Simulation summary

defect chalcopyrite CdAl₂Se₄ [I-4, no. 82] by HSE => calculated smallest valence-to-conduction band separation at the same k-point 3.13 eV, calculated Eg^SOC 2.99 eV, calculated lowest direct bandgap including spin-orbit interaction 2.99 eV; vs measured: band gap 3.08 eV (13 K, optical energy gap)
double perovskite Ba₂DyOsO₆ by HSE (remark: 4f levels left out) => calculated smallest valence-to-conduction band separation at the same k-point 2.15 eV
ordered Rb₁.₅K₀.₅S [P-4m2, no. 115] by HSE => calculated smallest valence-to-conduction band separation at the same k-point 3.05 eV, calculated Eg^SOC 2.98 eV
SrNbF₆ [C2, no. 5] by HSE => calculated smallest valence-to-conduction band separation at the same k-point 2.47 eV
KV₂(PO₄)₃ [Cc, no. 9] by HSE => calculated smallest valence-to-conduction band separation at the same k-point 2.74 eV
Li₂BaBe₄O₆ [P4/ncc, no. 130] by HSE => calculated smallest valence-to-conduction band separation at the same k-point 7.02 eV, calculated Eg^SOC 6.90 eV; vs measured: band gap 3.8 eV (undoped)
AmTi2O6 [C2/m] by r²SCAN => calculated smallest valence-to-conduction band separation at the same k-point 1.11 eV, calculated Eg^SOC 1.00 eV
Fe(BF₄)₂ [C2/m, no. 12] by GW (G₀W₀@r2SCAN) => calculated smallest valence-to-conduction band separation at the same k-point 6.89 eV, calculated Eg^SOC 6.89 eV, spectral weight of the quasiparticle peak at the VBM 0.79, QP weight at the CBM 0.78
RbLaUS4 [Imma] by HSE => calculated smallest valence-to-conduction band separation at the same k-point 2.57 eV
RbCdVF₆ [Imma, no. 74] by HSE => calculated smallest valence-to-conduction band separation at the same k-point 3.63 eV
NbOTe₄Cl₄ [P-1, no. 2] by r2SCAN+rVV10 => calculated smallest valence-to-conduction band separation at the same k-point 0.77 eV, calculated Eg^SOC 0.77 eV
Sc₂O₂S [P6₃/mmc, no. 194] by HSE => calculated smallest valence-to-conduction band separation at the same k-point 3.78 eV, calculated Eg^SOC 3.16 eV